| compound | symmetry | system | functional | volume [Å^3/atom] | experiment |
|---|---|---|---|---|---|
| Hf₂MgO₅ | Cmcm | [001] axis strained uniaxially by +0.75% | PET-OMat-S (machine-learned potential) | 13.5 | - |
| Ag₄Sc | I4/m | - | PET-OMat-S (machine-learned potential) | 18.2 | volume = 17.58 Å³/atom (diffraction) |
| TaNb3C2N2 | C2/m | +1.5% biaxial strain in the (100) plane | DFT-PBE | 11.2 | - |
| AlGa₂P₃ | I4̄m2 | [100] axis strained uniaxially by +0.5% | GFN1-xTB (tight binding) | 22.2 | - |